First-principles data

We ran revPBE on AgAl [P-6m2, hexagonal] (remark: without LO-TO splitting) and found that its ω_max(Γ) is 239 cm^-1.
We ran PET-OMat-S (machine-learned potential) on KO₈SbV₂ [R-3, rhombohedral] (remark: without LO-TO splitting) and found that its ω_max(Γ) is 995 cm^-1.
We ran DFT (r2SCAN) on BGaK₂O₄ [F-43m, cubic] (remark: without LO-TO splitting) and found that its ω_max(Γ) is 1042 cm^-1.
When stannite CuGaS₄Zn₂ (+1% strain applied along the [001] axis) is calculated with DFT (r2SCAN) (remark: without LO-TO splitting), the ω_max(Γ) is 354 cm^-1.
When O₆Pb₂SnZr [Amm2, orthorhombic] is calculated with SevenNet-l3i5 (machine-learned potential) (remark: without LO-TO splitting), the ω_max(Γ) is 673 cm^-1.
When α-titanium (+0.5% strain applied along the [1-100] axis) is calculated with GFN1-xTB (tight binding) (remark: without LO-TO splitting), the ω_max(Γ) is 307 cm^-1.
We ran DFT-PBEsol on a 2D form of zirconium silicon telluride (remark: doubtful: differences from other cells or methods may come from unequal k-meshes, smearings or other settings; without LO-TO splitting) and found that its ω_max(Γ) is 335 cm^-1.
When PdSSe [Pca2₁, orthorhombic] (biaxially strained by +0.75% in the (001) plane) is calculated with rVV10 (remark: without LO-TO splitting), the ω_max(Γ) is 344 cm^-1.
We ran GFN1-xTB (tight binding) on Ga6N5P [Cm] (remark: without LO-TO splitting) and found that its ω_max(Γ) is 477 cm^-1.
When BAlAsSb [Pmm2] is calculated with MACE-MPA-0 (machine-learned potential) (remark: without LO-TO splitting), the ω_max(Γ) is 414 cm^-1.
We ran PET-OMat-S (machine-learned potential) on Ag6SiCrO8 [R3] (remark: without LO-TO splitting) and found that its ω_max(Γ) is 880 cm^-1.
When N₂TaV [P3m1, trigonal] is calculated with PET-MAD-S 1.6 (machine-learned potential) (remark: without LO-TO splitting), the ω_max(Γ) is 633 cm^-1.
When WMo [Cmmm] (-2.4% biaxial strain in the (001) plane) is calculated with DFT-PBE (remark: without LO-TO splitting), the ω_max(Γ) is 243 cm^-1.
When AlGaPSb [R3m, rhombohedral] (biaxially strained by -1% in the (0001) plane) is calculated with MACE-MPA-0 (machine-learned potential) (remark: without LO-TO splitting), the ω_max(Γ) is 387 cm^-1.
When HfNb₃S₈ [Cmmm, orthorhombic] is calculated with MACE-MPA-0 (machine-learned potential) (remark: without LO-TO splitting), the ω_max(Γ) is 368 cm^-1.
When C₂GaNb [P6₃mc, hexagonal] ((11-20) in-plane biaxial strain of +3%, no out-of-plane cell relaxation) is calculated with DFT-PBEsol (remark: without LO-TO splitting), the ω_max(Γ) is 757 cm^-1.
As measured, MoSi2 (I4/mmm) has a highest zone-centre phonon of 440 cm⁻¹ (Raman scattering). We ran DFT (LDA) on C40 moly disilicide (remark: without LO-TO splitting) and found that its ω_max(Γ) is 422 cm^-1.
When Cl₂Li₅N [R-3m, rhombohedral] (under 6 GPa) is calculated with DFT-PBEsol (remark: without LO-TO splitting), the ω_max(Γ) is 731 cm^-1.
When C15 Co₂Ti is calculated with PET-OMat-S (machine-learned potential) (remark: without LO-TO splitting), the ω_max(Γ) is 366 cm^-1.
When Ag₃CuNi₂Sn₂ [P-4m2, tetragonal] is calculated with SevenNet-l3i5 (machine-learned potential) (remark: doubtful: it relaxed to a cell whose proportions differ from the given one's by over 8%; without LO-TO splitting), the ω_max(Γ) is 184 cm^-1.
When titanium(IV) sulfide [P-3m1, trigonal] is calculated with DFT (LDA) (remark: without LO-TO splitting), the ω_max(Γ) is 386 cm^-1.
We ran DFT (LDA) on rock-salt VC [Fm-3m] (remark: without LO-TO splitting) and found that its ω_max(Γ) is 575 cm^-1.
We ran PET-OMat-S+D3(BJ) (machine-learned potential) on GaIn₃SSe₃ [P3m1, trigonal] (biaxially strained by -1.5% in the (0001) plane) (remark: without LO-TO splitting) and found that its ω_max(Γ) is 281 cm^-1.
When LuNaO₂ [R-3m, rhombohedral] is calculated with DFT (r2SCAN) (remark: without LO-TO splitting), the ω_max(Γ) is 510 cm^-1.
We ran DFT (LDA) on NaYF4 [R-3m] (remark: without LO-TO splitting) and found that its ω_max(Γ) is 469 cm^-1.
When MoSeTe [P63mc] (at 8 GPa) is calculated with rev-vdW-DF2 (remark: without LO-TO splitting), the ω_max(Γ) is 331 cm^-1.
Experiment gives C (diamond, Fd-3m) at ambient pressure a highest zone-centre phonon of 1332 cm⁻¹ (single crystal, Raman). We ran DFT-PBEsol on carbon [Fd-3m, cubic] (under 2 GPa) (remark: without LO-TO splitting) and found that its ω_max(Γ) is 1310 cm^-1.
When BCl₂O₃RbZn₂ [R32, rhombohedral] is calculated with SevenNet-0 (machine-learned potential) (remark: without LO-TO splitting), the ω_max(Γ) is 1211 cm^-1.
When Al₃As₄Ga [Amm2, orthorhombic] (biaxially strained by -1.2% in the (100) plane) is calculated with DFT-PBEsol (remark: without LO-TO splitting), the ω_max(Γ) is 381 cm^-1.
We ran WC on Mg2AgCd [Fm-3m] (at 4 GPa) (remark: without LO-TO splitting) and found that its ω_max(Γ) is 261 cm^-1.
We ran PBE+D4 on Ag₃Br₂Cl [P-3m1, trigonal] (remark: without LO-TO splitting) and found that its ω_max(Γ) is 167 cm^-1.
When NbSe2 [R-3m] is calculated with r²SCAN+rVV10 (remark: without LO-TO splitting), the ω_max(Γ) is 309 cm^-1.